First-principles data

Ca2Pd4Sn3As (P-4m2); DFT (r2SCAN); absorption cross section per unit volume of a small sphere in water from 400 to 700 nm: 35 μm²/μm³; absorption cross section per unit volume of a small sphere in water from 700 to 1350 nm: 3.8 μm²/μm³
KNaLaNbO5 (P4/nmm); DFT (r2SCAN); ab-plane effective electron mass: 0.87 m_0; electron m* (∥ c): 1.3 m_0
Mg2RhBi (P4/mmm); DFT (r2SCAN); electric field gradient V_zz at Mg: 0.93 ×10²¹ V/m²; Mg-site field-gradient asymmetry parameter: 0.00; Mg quadrupolar coupling constant C_Q (absolute value): 4.47 MHz; highest nuclear quadrupole resonance frequency of magnesium: 1.34 MHz; electric field gradient V_zz at Rh: 6.20 ×10²¹ V/m²; Rh-site field-gradient asymmetry parameter: 0.00
KY(TeO3)2 (Pnma); DFT (r2SCAN); mean atomic volume: 17.6 A^3/atom; vs observed: volume 17.39 Å³/atom (298 K, diffraction)
Sr2CaSn9 (P4/mmm); DFT (r2SCAN); ⟨ε_2^inter⟩ (800–2500 nm): 88
L10 CoNi (P4/mmm); DFT (r2SCAN); product of resistivity and electron mean free path along the least favourable axis: 7.36 ×10⁻¹⁶ Ω m²; transport spin polarization P_t: 44 %
Nb4GaC2As (P-6m2); DFT (r2SCAN); n(Nb 4d) per atom summed over filled states: 4.1; niobium 4d band centre (filled states only, Fermi level at zero): -3.48 eV; n(Ga 4s) per atom summed over filled states: 1.1; gallium 4s band centre (filled states only, Fermi level at zero): -6.47 eV; n(Ga 4p) per atom summed over filled states: 2.1; gallium 4p band centre (filled states only, Fermi level at zero): -2.79 eV
Ca3PtAl3Ge2 (P-62m); DFT (r2SCAN); ΔE_f: -0.81 eV per atom